Calculations on Zn4Sn2SiGeO12 [R3] (at 5 GPa) with DFT (PBE) yield a calculated smallest direct gap of 1.715 eV.

With rVV10, we obtain for GaAlB2Sb4 [Pmm2] a lowest optical phonon at the zone centre (negative if imaginary) of -228.9 cm⁻¹.

With WC, we obtain for ordered Hf0.75Ti0.25S2 [P-4m2] a calculated smallest direct gap of 0.332 eV.

Calculations on AlGaIn2N4 [Pm] with DFT (PBEsol) yield a hole mass (harmonic mean over directions) of 0.289 m_e.

Calculations on MoHfN [I-4m2] with PET-OMAD-S (machine-learned potential) yield a shear modulus (Hill average) of 97.64 GPa, a Young's modulus (Hill average) of 254.7 GPa, an elastic constant C11 of 397.6 GPa, an elastic constant C12 of 118.5 GPa, an elastic constant C13 of 175.2 GPa and an elastic constant C33 of 245.7 GPa.

With DFT (PBE), we obtain for o-HfO2 [Pca2_1] (+2% (001) biaxial strain, out-of-plane dimension fixed) (remark: doubtful) an energy relative to the unstrained cell of 11.68 meV/atom.

Experiment gives CuAu3 (Pm-3m) a volume of 15.58 Å³/atom (diffraction). Calculations on L12-ordered CuAu3 with DFT (PBEsol) yield a volume of 16 Å³ per atom.

Calculations on Nb3HfO8 [C2/m] with PET-OMat-S (machine-learned potential) yield a bulk modulus of 210 GPa.

Calculations on TiZrMg2S6 [R3] (under uniaxial strain of -3% in the [11-20] direction, other dimensions fixed) with PET-OMAD-S (machine-learned potential) yield a lowest optical phonon at the zone centre (negative if imaginary) of 94.61 cm⁻¹.

With optB86b-vdW, we obtain for an atomically thin sheet of PbSn3O4 (-1.6% in-plane uniaxial strain perpendicular to the shortest lattice vector) (remark: doubtful) an electron affinity of 2.9 eV.

Calculations on ZnCdSiO4 [Imma] with SevenNet-0 (machine-learned potential) yield a lowest optical phonon at the zone centre (negative if imaginary) of -28.32 cm⁻¹.

With DFT (PBE), we obtain for SnZn2GeO6 [R3] a formation energy of -1.5 eV per atom.

Calculations on PbSrZr2O6 [P4mm] with SevenNet-0 (machine-learned potential) yield a volume of 15 Å³ per atom.

In the lab, unstrained AlLuO3 (perovskite, Pnma) shows a density of 8.3 g/cm³ (single crystal, Ce-activated). With DFT (PBEsol), we obtain for AlLuO3 [R3c] ((0001)-plane biaxial strain: -0.8%) a lattice constant a of 5.177 Å, a lattice constant c of 12.83 Å, a density of 8.359 g/cm³, a mean distance to the nearest neighbour of 1.930 Å, a shortest distance from Lu to its first shell of neighbours of 2.177 Å and a strain normal to the (0001) plane of 0.686 %.

Calculations on SnMgO2 [P21/m] (-1.5% biaxial strain in the (001) plane) with TPSS yield a mean electron effective mass of 0.60 electron masses.

With DFT (PBEsol), we obtain for PtCo3SiS2 [R-3m] a formation energy of -0.1 eV per atom.